DFT results

Within LDA, a neutral Ga vacancy defect (site 6 of 6) in Ga6P2AsSb3 in P3m1 (36-atom simulation cell, with respect to the elemental phases) (remark: doubtful: it includes the strain energy of another functional's geometry) is found to have an energy of formation of 2.41 eV.
Within r2SCAN, a (11-20) slab of LaCuO3 in R-3c (11.0 Å thick) (remark: doubtful: the cells may differ in a second way, such as a distortion that only some of them made, so their differences needn't come from the stated change) is found to have a vacuum work function of 6.08 eV.
A (010) slab of YSc2AlN4 in Cm (6.3 Å thick) was studied in PBEsol, where its calculated direct band gap equals 1.702 eV.
Within PBE, P substituting for C in Si3CGe2 in I-4m2 (1 in 5) (remark: doubtful: it includes the strain energy of another functional's geometry) is found to have an energy of substitution of -2.23 eV.
Within LDA, a sheet of BN in P-6m2 (4 layers) (remark: doubtful) is found to have an electron affinity χ of 1.95 eV. Experiment gives BN (cubic, F-43m) an electron affinity of -0.3 eV.
Within GW (G0W0 from PBEsol), Cs2LiGaF6 in P-3m1 is found to have a calculated band gap of 10.21 eV.
Within PBE, ordered Rb0.5Na0.5HO in Pm is found to have a mean atomic volume of 17.2 Å^3/atom.
Within MACE-MPA-0 (machine-learned potential), bcc tungsten is found to have a mean atomic volume of 16.0 Å^3/atom. When it is measured, the volume is 15.85 Å³/atom (298 K, diffraction).
The (100) surface of YSc2InN4 in I-4m2 (6.9 Å film) was studied in LDA, where its electron affinity χ equals 2.96 eV.
Within PBE, the (010) surface of Ta2VC3 in Immm (4.4 Å film) (remark: doubtful) is found to have an electronic DOS in a window of about ±0.2 eV centered on the Fermi energy of 0.395 states/eV per atom.
Within HSE06@PBE, the (001) surface of α-cristobalite SiO2 in P43212 (15.5 Å film) is found to have an electron affinity χ of 3.48 eV. Measurements on SiO2 (phase not stated) find an electron affinity of 0.9 eV.
A sheet of TaWS4 was studied in PBEsol, where its electronic DOS in a window of about ±0.4 eV centered on the Fermi energy equals 0.408 states/eV per atom.
Within HSE06, zinc-blende aluminum phosphide in F-43m is found to have a calculated band gap of 2.43 eV. Measurements on it find a band gap of 2.52 eV.
A (11-20) slab of PdTeSe in P3m1 (3.9 Å thick) was studied in PBE, where its electron affinity χ equals 4.07 eV.
Within PBE, palladium(II) fluoride (PdF2) in Pa-3 (remark: doubtful: a missing or small moment may come from starting with too little spin, or none) is found to have an electronic DOS in a window of about ±0.4 eV centered on the Fermi energy of 0.687 states/eV per atom.
Zr2AlC MAX phase in P6_3/mmc was studied in PET-MAD-S 1.6 (machine-learned potential), where its mean atomic volume equals 17.4 Å^3/atom.